DFT results

| Compound | Space group | Case | experiment | Theory | Remark | Result |
|---|---|---|---|---|---|---|
| O1-NiO2 | P-3m1, #164 | +2.4% shear strain between [1-100] and [0001] | - | HSE06+D3 | - | calculated Eg^dir 2.831 eV; energy relative to the unstrained structure 0.112 meV/atom; shear stress component 0.038 GPa |
| rhombohedral Cd6HgTe7 | R3m, #160 | - | - | SOGGA11 | - | cell volume per atom 38.6 Å3/atom |
| orthorhombic Al6PAs5 | C222, #21 | -0.75% biaxial strain in the (001) plane | - | DD-r²SCANH | - | calculated E_gap 2.16 eV |
| monoclinic LaLuY2O6 | Pm, #6 | +1% uniaxial strain along [100] | - | DFT (r2SCAN) | - | energy relative to the unstrained structure 0.533 meV/atom; uniaxial stress σ (positive in tension) 1.221 GPa |
| orthorhombic Ge3SiO8 | Pmmm, #47 | - | - | DFT (PBEsol) | - | cell volume per atom 9.0 Å3/atom |
| Al2B3As3Sb2 | Imm2 | - | - | MS1 | - | density of electronic states g(E) within roughly 0.2 eV on either side of the Fermi level 0.038 states/eV per atom |
| orthorhombic HfRh2Zn | Pmmm, #47 | - | - | hybrid DFT (HSE06) | - | calculated E_gap 0.00 eV |
| ScGa4AlSb6 | P3m1 | - | - | PET-OMAD-S (machine-learned potential) | without LO-TO splitting | maximum zone-center phonon frequency (no LO-TO splitting) 313 cm-1 |
| hexagonal KAuBr2 | P63/mmc, #194 | on the lattice of KAuCl2 | - | HISS+SOC | without LO-TO splitting | maximum zone-center phonon frequency (no LO-TO splitting) 280 cm-1 |
| orthorhombic Ti3Mg5 | Pmmm, #47 | on the lattice of Ti3In5 | - | hybrid DFT (HSE06) | - | lowest zone-centre optic mode frequency (negative when imaginary) 151.2 cm-1 |
| wurtzite ZnO | P63mc, #186 | - | thermal conductivity 54 W/(m K) (single crystal, along c, 300 K) | DFT (r2SCAN) | - | lattice thermal conductivity in the c direction at 300 K 52.98 W/(m·K) |
| orthorhombic Ti4Co3Cu | Pmmm, #47 | +3% shear strain between [100] and [010] | - | DFT-LDA | - | density of electronic states g(E) within roughly 0.2 eV on either side of the Fermi level 1.205 states/eV per atom; maximum atom-resolved spin moment 0.000 Bohr magnetons |
| trigonal Pt3Mg2Cu | P-3m1, #164 | - | - | DFT (r2SCAN) | - | cell volume per atom 15.1 Å3/atom |
| GaSeI | C2/m | - | - | r²SCAN+D3(BJ) | - | lowest zone-centre optic mode frequency (negative when imaginary) 31.43 cm-1 |
| ringwoodite (Mg2SiO4) | - | - | volume 9.36 Å³/atom (diffraction) | rigid-ion Morse (force field) | - | cell volume per atom 9.7 Å3/atom |
| monoclinic In6P3Sb2As | C2/m, #12 | - | - | DFT-LDA | - | density of electronic states g(E) within roughly 0.4 eV on either side of the Fermi level 0.453 states/eV per atom |